DFT results

1. MnPt6Ni5 (P4/mmm): PET-OMat-S (machine-learned potential) shear modulus (VRH average) 93.36 GPa, polycrystalline Young's modulus (Hill) 245.8 GPa, C11 379.7 GPa, C12 128.8 GPa, C13 178.0 GPa, C33 283.0 GPa
2. Zn2AuCuGe2 (R3m): PET-OMat-S (machine-learned potential) shear modulus (VRH average) 16.03 GPa, polycrystalline Young's modulus (Hill) 45.24 GPa, C11 104.7 GPa, C12 71.82 GPa, C13 73.57 GPa, C33 121.8 GPa
3. Mn (Im-3m): MACE-MPA-0 (machine-learned potential) (remark: not the ground state) shear modulus (VRH average) 77.23 GPa, polycrystalline Young's modulus (Hill) 189.3 GPa, C11 161.3 GPa, C12 91.65 GPa, C44 130.5 GPa, Poisson's ratio (Voigt–Reuss–Hill average) 0.225; vs lab value: Mn (I-43m): shear modulus 76.49 GPa, Young's modulus 200 GPa (293 K); Mn (cubic): Poisson's ratio 0.24
4. t-HfO2: GGA-PBEsol (remark: doubtful) shear modulus (VRH average) 77.92 GPa, polycrystalline Young's modulus (Hill) 207.7 GPa, Poisson's ratio (Voigt–Reuss–Hill average) 0.333; vs lab value: HfO2 (P21/c): shear modulus 109.2 GPa (powder, sonic resonance at room temperature); HfO2 (monoclinic, P21/c): Young's modulus 240 GPa (298 K); HfO2 (phase not stated): Poisson's ratio 0.25 (bulk value)
5. Sr2NbAgO6 (Fm-3m): MACE-MPA-0 (machine-learned potential) shear modulus (VRH average) 22.48 GPa, polycrystalline Young's modulus (Hill) 63.66 GPa, C11 135.0 GPa, C12 121.8 GPa, C44 47.68 GPa, Poisson's ratio (Voigt–Reuss–Hill average) 0.416
6. Hf2SiC (P4/mmm): PET-OMAD-S (machine-learned potential) shear modulus (VRH average) 82.15 GPa, polycrystalline Young's modulus (Hill) 212.7 GPa, C11 278.5 GPa, C12 171.7 GPa, C13 64.21 GPa, C33 396.4 GPa
7. PbSiGe2 (P-4m2): GGA-PBE (remark: doubtful: differences from other cells or methods may come from unequal k-meshes, smearings or other settings) shear modulus (VRH average) 28.92 GPa, polycrystalline Young's modulus (Hill) 72.62 GPa, C11 91.46 GPa, C12 24.01 GPa, C13 34.38 GPa, C33 77.28 GPa
8. SnAu2Ag (Pmm2): MACE-MPA-0 (machine-learned potential) shear modulus (VRH average) 11.03 GPa, polycrystalline Young's modulus (Hill) 31.67 GPa, Poisson's ratio (Voigt–Reuss–Hill average) 0.435, v_L (polycrystal) 2.701 km/s, aggregate shear-wave velocity V_S 0.917 km/s, Debye temperature (elastic) 115.1 K
9. ScSbSe3 (R3m): PBE+D3(BJ) shear modulus (VRH average) 25.31 GPa, polycrystalline Young's modulus (Hill) 62.84 GPa, C11 90.86 GPa, C12 26.52 GPa, C13 20.13 GPa
10. ZrTa3C4 (C2/m): PET-OMat-S (machine-learned potential) shear modulus (VRH average) 185.3 GPa, polycrystalline Young's modulus (Hill) 457.3 GPa, Poisson's ratio (Voigt–Reuss–Hill average) 0.234, v_L (polycrystal) 6.613 km/s, aggregate shear-wave velocity V_S 3.898 km/s, Debye temperature (elastic) 568.0 K
11. PbSnO3 (Pm-3m), on the lattice of BaSnO3: MACE-MPA-0 (machine-learned potential) shear modulus (VRH average) 66.25 GPa, polycrystalline Young's modulus (Hill) 165.8 GPa, C11 198.7 GPa, C12 67.25 GPa, C44 66.61 GPa
12. Sn2GePb (P3m1): SevenNet-0 (machine-learned potential) shear modulus (VRH average) 6.41 GPa, polycrystalline Young's modulus (Hill) 18.11 GPa, C11 40.59 GPa, C12 28.12 GPa, C13 31.34 GPa, C33 47.24 GPa
13. Nb5TaN6 (Cm): PET-OMAD-S (machine-learned potential) shear modulus (VRH average) 172.8 GPa, polycrystalline Young's modulus (Hill) 434.2 GPa
14. Mo2RuNb (Fm-3m): PET-OMat-S (machine-learned potential) shear modulus (VRH average) 81.83 GPa, polycrystalline Young's modulus (Hill) 218.7 GPa, C11 320.9 GPa, C12 173.3 GPa, C44 87.69 GPa, Poisson's ratio (Voigt–Reuss–Hill average) 0.336
15. K3P (P63/mmc): GGA-PBE shear modulus (VRH average) 6.06 GPa, polycrystalline Young's modulus (Hill) 15.91 GPa, C11 23.18 GPa, C12 14.03 GPa, C13 5.08 GPa
16. Ni5Pd3 (I4/mmm): MACE-MPA-0 (machine-learned potential) shear modulus (VRH average) 80.33 GPa, polycrystalline Young's modulus (Hill) 210.6 GPa, C11 305.0 GPa, C12 97.00 GPa, C13 156.6 GPa, C33 239.4 GPa
17. GaIn2BiS6 (R3): SevenNet-0 (machine-learned potential) shear modulus (VRH average) 15.33 GPa, polycrystalline Young's modulus (Hill) 42.72 GPa, C11 97.98 GPa, C12 65.93 GPa, C13 48.03 GPa, C33 87.43 GPa
18. HfSiC2 (P3m1): SevenNet-0 (machine-learned potential) shear modulus (VRH average) 61.10 GPa, polycrystalline Young's modulus (Hill) 166.5 GPa, C11 305.3 GPa, C12 135.8 GPa, C13 146.2 GPa, C33 358.3 GPa
19. cubic BAs (F-43m): rev-vdW-DF2 shear modulus (VRH average) 124.2 GPa, polycrystalline Young's modulus (Hill) 284.6 GPa, C11 266.6 GPa, C12 67.82 GPa, C44 144.1 GPa; vs lab value: shear modulus 128 GPa (cubic), Young's modulus 388 GPa (cubic, single crystal), C11 285 GPa (cubic, single crystal, 298 K), C12 79.5 GPa (cubic, single crystal, 298 K), C44 149 GPa (zinc blende, single crystal, 300 K, picosecond ultrasonics with literature bulk modulus)
20. AlCuPt (F-43m): PET-OMat-S (machine-learned potential) shear modulus (VRH average) 10.62 GPa, polycrystalline Young's modulus (Hill) 31.01 GPa, C11 145.6 GPa, C12 123.6 GPa, C44 10.37 GPa
21. rock salt CsF (Fm-3m): PET-OMat-S+D3(BJ) (machine-learned potential) shear modulus (VRH average) 10.63 GPa, polycrystalline Young's modulus (Hill) 27.68 GPa, C11 46.15 GPa, C12 11.98 GPa, C44 7.66 GPa, Poisson's ratio (Voigt–Reuss–Hill average) 0.303; vs lab value: shear modulus 9.61 GPa (NaCl structure, polycrystal, 298 K, Voigt-Reuss-Hill average of single-crystal constants, from single-crystal elastic constants), Young's modulus 25.41 GPa (NaCl structure, polycrystal, 298 K, Voigt-Reuss-Hill average of single-crystal constants, from single-crystal elastic constants), C11 44.06 GPa (NaCl structure, single crystal, 298 K, adiabatic, ultrasonic), C12 13.8 GPa (NaCl structure), C44 7.03 GPa (NaCl structure, single crystal, 298 K, adiabatic, ultrasonic), Poisson's ratio 0.323 (NaCl structure, polycrystal, 298 K, Voigt-Reuss-Hill average of single-crystal constants, from single-crystal elastic constants)
22. wurtzite InP (P63mc): AM05 shear modulus (VRH average) 32.18 GPa, polycrystalline Young's modulus (Hill) 82.63 GPa, C11 110.3 GPa, C12 45.79 GPa, C13 33.88 GPa; vs lab value: InP (F-43m): shear modulus 33 GPa; InP (zincblende, F-43m): Young's modulus 93.8 GPa (isotropic polycrystal average)
23. Ga3GdO6 (Cm): MACE-MPA-0+D3(BJ) (machine-learned potential) shear modulus (VRH average) 42.47 GPa, polycrystalline Young's modulus (Hill) 114.7 GPa, Poisson's ratio (Voigt–Reuss–Hill average) 0.350, v_L (polycrystal) 5.434 km/s, aggregate shear-wave velocity V_S 2.609 km/s, Debye temperature (elastic) 378.3 K
24. YSc4GaN6 (Cm): SevenNet-0+D3(BJ) (machine-learned potential) shear modulus (VRH average) 104.0 GPa, polycrystalline Young's modulus (Hill) 268.0 GPa, Poisson's ratio (Voigt–Reuss–Hill average) 0.288, v_L (polycrystal) 8.310 km/s, aggregate shear-wave velocity V_S 4.537 km/s, Debye temperature (elastic) 666.1 K